Calculated properties

Within r²SCAN, Ni4AgPtFe2 (space group P4/mmm) is found to have a volume of 12.4 Å³ per atom.
PuNaCO5 (space group P6_3/mmc) (+3.6% biaxial strain in the (11-20) plane) was studied in r²SCAN (remark: doubtful), where its mean electron effective mass equals 5.32 electron masses.
Al4Ni2CoTa (space group P4/mmm) was studied in MS-PBEl, where its computed band gap equals 0.00 eV.
Ni2Ru3Mo (space group Amm2) (-2% uniaxial strain along [100]) was studied in r2SCAN+rVV10, where its density of states within about 0.2 eV of the Fermi level equals 0.972 states/eV per atom, its energy relative to the unstrained cell equals 7.066 meV/atom and its uniaxial stress, positive in tension equals -8.713 GPa.
Within r2SCAN+rVV10, Ni2KS2 (space group I4/mmm) is found to have a density of states within about 0.2 eV of the Fermi level of 1.103 states/eV per atom.
PdPtGeSi (space group Pm) (+2% uniaxial strain along [001], other dimensions held) was studied in AM05, where its computed band gap equals 0.00 eV.
Within rVV10, NiCO5 (space group P1) (spins up-up-down-down) is found to have a mean distance to the nearest neighbour of 1.373 Å.
Within DD-RSH-CAM, MoSe2 (space group P-6m2) is found to have a computed smallest direct gap of 2.036 eV and a median energy of the optical transitions of 4.495 eV. In experiments on MoSe2 (P63/mmc), the smallest direct gap is 1.57 eV (300 K, A exciton transition energy, exciton binding not added).
K3CsS2 (space group Ibam) was studied in MACE-MPA-0 (machine-learned potential), where its volume equals 37.7 Å³ per atom.
CaSnO3 (space group P4/mbm) (on the lattice of CaZrO3) was studied in HSE, where its computed smallest direct gap equals 3.673 eV and its median energy of the optical transitions equals 10.25 eV.
In7As4Sb3 (space group R3) was studied in PBEsol0, where its computed smallest direct gap equals 1.029 eV.
Within HSE, MnAg2I6 (space group Fm-3m) is found to have a net magnetic moment of 0.34 μB per atom.
Within r²SCAN, σ-Ta2Al (space group P42/mnm) (+1.2% biaxial strain in the (001) plane) is found to have a strain normal to the (001) plane of -0.792 %.
Mo2VTiN4 (space group P3m1) was studied in optPBE-vdW, where its density of states within about 0.2 eV of the Fermi level equals 0.487 states/eV per atom.
Within r²SCAN, TiAlAgSe4 (space group I-4) (on the lattice of AgAlSnSe4) is found to have a mean electron effective mass of 1.06 electron masses.
NiPd2RuSi4 (space group Pm) (+1% uniaxial strain along [010]) was studied in r²SCAN, where its lattice constant a equals 5.552 Å, its lattice constant b equals 3.180 Å, its lattice constant c equals 6.228 Å, its density equals 7.324 g/cm³, its mean distance to the nearest neighbour equals 2.381 Å and its shortest distance from Ru to its first shell of neighbours equals 2.427 Å.
SnIn4Ni3 (space group P4mm) (+1.5% uniaxial strain along [110]) was studied in GGA-PBEsol (remark: doubtful), where its density of states within about 0.2 eV of the Fermi level equals 0.479 states/eV per atom.
C10H4P2S2 (space group P21/c) was studied in rVV10, where its volume equals 14.5 Å³ per atom.
GaAlIn2Ti2Hf2 (space group Pmm2) was studied in r²SCAN, where its formation energy equals -0.36 eV per atom.
Within PBEsol+DMFT, PtVTiS6 (space group Cm) (on the lattice of TiVPtSe6) is found to have a computed band gap of 0.00 eV.
Within PBEsol+DMFT, PtCoFe9Mn (space group I4/mmm) (I4/mmm order with 100% unlike pairs) is found to have a largest lasting moment of a d shell in the paramagnet of 2.861 μB and a largest instantaneous moment of a d shell of 3.245 μB.
Within r²SCAN, YScGa2N4 (space group R3m) is found to have a density of 6.090 g/cm³, a mean distance to the nearest neighbour of 2.216 Å, a lattice constant a of 3.185 Å, a lattice constant c of 61.32 Å and a mean distance from the Ga site to its 6 nearest neighbours of 2.187 Å.
Within PBEsol+DMFT, PtCo7 (space group P-6m2) is found to have a computed band gap of 0.00 eV.
Within MACE-MPA-0 (machine-learned potential), Au2Ti (space group I4/mmm) (+1.5% biaxial strain in the (110) plane) is found to have a volume of 17.6 Å³ per atom. When unstrained Au2Ti (I4/mmm) is measured, the volume is 16.74 Å³/atom (diffraction).